Simulation summary

rhombohedral OsSBr9 [R3, No. 146] by r2SCAN+rVV10 -> density 4.21 g/cm³, cohesive energy 2.37 eV/atom
trigonal caesium antimony bromide [P-3m1, No. 164] by DFT-HSE06 -> theoretical band gap 2.4 eV; vs expt.: optical gap 2.52 eV (powder, absorption edge)
tetragonal BaMgSi2O6 [P4/mmm, No. 123] by r2SCAN+U -> energy of formation -3.1 eV/atom
cubic Cs2NaEuBr6 [Fm-3m, No. 225] by the Hubbard-I limit (on PBEsol, with multiplets scaled to measurement) -> f ion's valence in the Hubbard-I limit 3, energy to bring an electron from the filled bands into the f shell, in the Hubbard-I limit 1.6 eV
paraelectric barium aluminum oxide by AFQMC on cohesion (with the RPA's size correction) -> cohesive energy by AFQMC 6.22 eV per atom, share of the cohesive energy that comes from correlation 29 %
LaNi2H7 [Amm2] by DFT-r2SCAN -> density 5.64 g/cm³, energy above competing phases 90 meV/atom, cohesive energy 3.29 eV/atom, states at Fermi level 0.12 per eV per atom
triclinic NaF2(BF4) [P-1, No. 2] by DFT-r2SCAN -> energy of formation -2.4 eV/atom
rhombohedral ScCrO2 [R-3m, No. 166] by r2SCAN+U -> energy of formation -2.8 eV/atom
orthorhombic Y2Pt3Al2 [Pbam, No. 55] by DFT-r2SCAN -> net moment 0.0 μB/atom
hexagonal Sr6Sn2Ge [P-62m, No. 189] by DFT-r2SCAN -> density 4.18 g/cm³, energy above competing phases 39 meV/atom, cohesive energy 3.03 eV/atom, states at Fermi level 0.01 per eV per atom
tetragonal Li10Mn8Ni9Ge9 [I-4m2, No. 119], double counting: fixed, kelvin: 600 by PBEsol+DMFT at 600 K with a fixed double counting, paramagnetic -> paramagnet's gap by DMFT 0.0 eV, paramagnet's largest lasting local moment along one axis by DMFT 3.5 μB, largest instantaneous local moment along one axis by DMFT 3.66 μB
rhombohedral TlCd(NO2)3 [R3, No. 146] by DFT-HSE06 -> theoretical band gap 3.9 eV
monoclinic KCrAs2Se7 [C2, No. 5] by DFT-r2SCAN -> density 4.01 g/cm³, energy above competing phases 65 meV/atom, cohesive energy 2.95 eV/atom
BiInBr4 [I41/a] by optB86b-vdW -> energy of formation -0.6 eV/atom
cubic K2SiBr6 [Fm-3m, No. 225] by r2SCAN+rVV10 -> energy of formation -1.3 eV/atom
NaO2 [Immm] by r2SCAN+rVV10 -> bulk modulus 39 GPa